First-principles data

orthorhombic Fe1 Pd3 in Pmmn
functional: MACE-MPA-0 (machine-learned potential)
cell volume per atom: 14.8 A^3/atom

monoclinic Al1 Ga6 In1 P8 in Pm, uniaxial [010] strain of -0.8%
functional: HSE06@PBE
calculated minimum vertical band gap: 2.111 eV

tetragonal La2 Ni1 S4 in I4/mmm
functional: MACE-MPA-0 (machine-learned potential)
cell volume per atom: 22.7 A^3/atom

hexagonal B1 C1 Co1 in P-6m2
functional: DFT-PBEsol
remark: doubtful: it includes the strain energy of another functional's geometry
formation energy per atom: 0.31 eV per atom

monoclinic Ge1 Nb1 Si3 Ti1 in C2, uniaxial [100] strain of -1%
functional: DFT-PBEsol
DOS(EF): 0.263 states/eV per atom
strain energy per atom: 1.563 meV per atom
axial stress under uniaxial loading (tensile positive): -3.364 GPa

Sn2CGe in P3m1
functional: rev-vdW-DF2
formation energy per atom: 0.50 eV per atom

orthorhombic As2 Ga3 Sb1 in C2221
functional: PET-OMat-S (machine-learned potential)
formation energy per atom: -0.25 eV per atom

trigonal C2 Hf1 Si1 in P3m1
functional: rev-vdW-DF2
me*: 0.58 m_0

monoclinic Ge3 O8 Sn5 in Cm, under 0.5 GPa
functional: r2SCAN+rVV10
hole eff. mass (directional harmonic avg.): 1.103 m_0

Nd2ZnTiO6 in P4/mmm, at 15 GPa
functional: DFT-HSE06
largest local magnetic moment (spin contribution): 2.899 μB

HfSiO4 in Fmmm, +1.2% biaxial strain in the (100) plane
functional: DFT (LDA)
remark: doubtful
me*: 1.19 m_0

orthorhombic Ge2 S8 Ti1 Zr1 in Immm
functional: MACE-MPA-0 (machine-learned potential)
cell volume per atom: 20.6 A^3/atom

orthorhombic H1 O1 Rb1 in Cmcm
functional: DFT-PBE
me*: 0.47 m_0

orthorhombic As3 In4 P1 in Cmmm
functional: DFT-PBE
cell volume per atom: 23.1 A^3/atom

tetragonal Al1 Ga1 In2 P4 in P-4m2, -0.5% (001) biaxial strain
functional: GLLB-SC
hole eff. mass (directional harmonic avg.): 0.259 m_0

hexagonal Ga1 Lu1 O3 in P63cm
functional: DFT-PBEsol
formation energy per atom: -2.80 eV per atom

InGa2As2Sb in Imm2
functional: DFT-r2SCAN
formation energy per atom: -0.33 eV per atom

SrPbHf2O6 in P4/mmm
functional: DFT-r2SCAN
density: 8.848 g/cm3
mean nearest-neighbor separation: 2.229 Å
unit-cell parameter a: 4.124 Å
c lattice constant: 8.252 Å
average Hf-site bond length (6 nearest neighbors): 2.063 Å

Ag3SBr in R3
functional: DFT-PBEsol
remark: doubtful
hole eff. mass (directional harmonic avg.): 1.056 m_0

cubic Ge4 Si3 Sn1 in P-43m, +1% (001) biaxial strain
functional: DFT-PBEsol
density: 4.432 g/cm3
mean nearest-neighbor separation: 2.450 Å
smallest first-neighbour distance of germanium: 2.431 Å
longest Ge–X distance (X = first-shell neighbor): 2.581 Å
strain perpendicular to the (001) plane: -0.828 %

Hf3GeO8 in P-43m, +2% biaxial strain in the (111) plane
functional: vdW-DF
calculated bandgap: 4.27 eV

trigonal O2 Sn1 in P3221, under 8 GPa
functional: rigid-ion Morse (force field)
cell volume per atom: 12.5 A^3/atom
measured: O2 Sn1 (P42/mnm) at ambient pressure: volume 11.92 Å³/atom (diffraction)

NbTi2MoS8 in P-6m2
functional: DFT (LDA)
calculated bandgap: 0.00 eV

hexagonal As2 C1 Ca3 Ti1 in P-6m2
functional: DFT-r2SCAN
cell volume per atom: 23.3 A^3/atom

cubic Bi1 Cl6 Rb3 in Fm-3m
functional: DFT-PBEsol
formation energy per atom: -1.60 eV per atom

orthorhombic Mo3 Se8 W1 in Pmm2, uniaxial [100] strain of +2.25%
functional: GFN1-xTB (tight binding)
remark: doubtful: it relaxed to a cell whose proportions differ from the given one's by over 8%
calculated minimum vertical band gap: 1.146 eV

rock-salt YSb in Fm-3m
functional: DFT-PBE
bulk elastic modulus: 61 GPa
measured: bulk modulus 58 GPa (synchrotron powder X-ray diffraction under pressure)

hexagonal Bi1 Ga1 O3 in P63/mmc
functional: DFT (LDA)
me*: 0.31 m_0

cubic S3 W1 in Pm-3m, +1.2% (111) biaxial strain
functional: optB88-vdW
cell volume per atom: 26.0 A^3/atom

LiPd2Sb in Fm-3m
functional: DFT-r2SCAN
cell volume per atom: 15.9 A^3/atom

trigonal Te in P3121, uniaxial [1-100] strain of +2.4%
functional: DFT-PBEsol
cell volume per atom: 32.1 A^3/atom
measured: unstrained Te (P3121): volume 33.94 Å³/atom (diffraction)

monoclinic Fe3 Ge5 Hf1 Mn3 Si1 in P2, -0.8% (100) biaxial strain
functional: MACE-MPA-0 (machine-learned potential)
strain energy per atom: 1.609 meV per atom
avg. in-plane stress (+ = tension): -2.386 GPa